Calculated properties

Experimentally, Ag2BiO3 (Pnn2) has a volume of 15.10 Å³/atom (diffraction). When Ag2BiO3 in Pnn2 is calculated with r2SCAN, the volume per atom is 15.2 Å³/atom.

We ran r2SCAN on Ga2Ti2O7 in P21/c and found that its volume per atom is 12.5 Å³/atom.

When HfZrO4 in I41md is calculated with r2SCAN, the volume per atom is 12.7 Å³/atom.

When Zr(PO$_4$)F in #15 is calculated with r2SCAN, the volume per atom is 13.9 Å³/atom.

When Y$_2$BiO$_2$ in #139 is calculated with r2SCAN, the volume per atom is 20.2 Å³/atom.

We ran r²SCAN+U on ScV$_2$O$_6$ in #8 and found that its volume per atom is 11.2 Å³/atom.

When SbSiTe3 in R-3 is calculated with r²SCAN+rVV10, the volume per atom is 32.4 Å³/atom.

When AgSeF$_5$ in #9 is calculated with r2SCAN, the volume per atom is 14.4 Å³/atom.

When NaSr$_3$BiO$_6$ in #167 is calculated with r2SCAN, the volume per atom is 15.3 Å³/atom.

When Mg(H2PO4)2·4H2O (P-1) is measured, the volume is 8.97 Å³/atom (300 K, diffraction). When Mg(H$_2$PO$_4$)$_2$·4H$_2$O in #2 is calculated with r²SCAN+rVV10, the volume per atom is 8.5 Å³/atom.

In experiments on GeAsSe (Pnna), the volume is 24.94 Å³/atom (diffraction). We ran r²SCAN+rVV10 on GeAsSe in #12 and found that its volume per atom is 24.9 Å³/atom.

When Li$_2$EuSiO$_4$ in #152 is calculated with r2SCAN, the volume per atom is 11.2 Å³/atom.